tungsten disulfide in P6₃/mmc, free-standing 2D crystal, 1 layer thick; HSE06@PBE; electron affinity: 3.41 eV; vs measured: WS2 (R3m): electron affinity = 3.62 eV (film, 1 layer, inverse photoemission with UPS)
Al3B5N8 in Cm, Ge substituting for Al (site 1 of 3), 1 in 6; GGA-PBEsol; total spin moment ms of the cell: 0.934 Bohr magnetons; maximum site-projected spin moment: 0.168 Bohr magnetons
marcasite-type ruthenium diantimonide, tin incorporated on the antimony sublattice, 1 in every 16 substituted; GGA-PBEsol; ΔE_sub: 0.51 eV
GaAl₂As₂P in P3m1; PBEsol+D3(BJ); calculated bandgap energy: 1.19 eV
LiYAlSi₂(100) surface in Imm2, 4.0 Å slab; GGA-PBEsol (remark: doubtful: it includes the strain energy of another functional's geometry); surface energy per unit area: 1.10 J m⁻²
hcp cobalt, with -1.2% equibiaxial strain applied parallel to (0001); GGA-PBEsol; length of lattice vector a: 2.425 Å; unit-cell edge length c: 3.987 Å; vs measured: unstrained Co (hexagonal, P63/mmc): a = 2.507, c = 4.069 Å
akimotoite (MgSiO3) in R-3, (0001) surface, 9.1 Å film; r²SCAN+rVV10; electron affinity: 0.80 eV
Ga₂TeS in R3m, free-standing 2D crystal, 1 layer thick; SCAN (remark: doubtful); electron affinity: 4.39 eV
Bi₃Se₄ in R-3m; MACE-MPA-0 (machine-learned potential) (remark: doubtful: it includes the strain energy of another functional's geometry); enthalpy of formation: -0.34 eV per atom; vs measured: formation enthalpy = -204.5 kJ/mol, or -0.3028 eV/atom (powder, 298 K, EMF of concentration cells)
aluminum tantalate(001) surface in P2/c, 9.9 Å slab; GGA-PBE; calculated bandgap energy: 2.97 eV
AgInSTe(11-20) surface in R3m, 5.9 Å slab; SevenNet-l3i5 (machine-learned potential); surface energy per unit area: 0.34 J m⁻²
rutile-type silica(110) surface, 15.0 Å slab; LDA (remark: doubtful: it includes the strain energy of another functional's geometry); surface energy per unit area: 1.61 J m⁻²; vs measured: SiO2 (phase not stated): mean surface energy = 0.307 J/m² (silica)
LiSi₂N₃(110) surface in Cmc2₁, 13.8 Å slab; GGA-PBEsol; surface energy per unit area: 1.81 J m⁻²
Al₂SeS in P6₃mc, free-standing 2D crystal, number of layers: 3; PBE+D3(BJ) (remark: doubtful); valence band maximum below the vacuum level: 5.60 eV
InAlO3 in C2/m; SevenNet-0+D3(BJ) (machine-learned potential); enthalpy of formation: -2.37 eV per atom
MgCd5Se5Te in Cm, Zn substituting for Cd (site 2 of 5), 1 in 15; GGA-PBEsol; length of lattice vector a: 14.31 Å; lattice parameter b: 4.328 Å; unit-cell edge length c: 12.16 Å; average distance from the dopant site to its 4 nearest neighbors: 2.478 Å; relative change in volume per atom: -1.254 %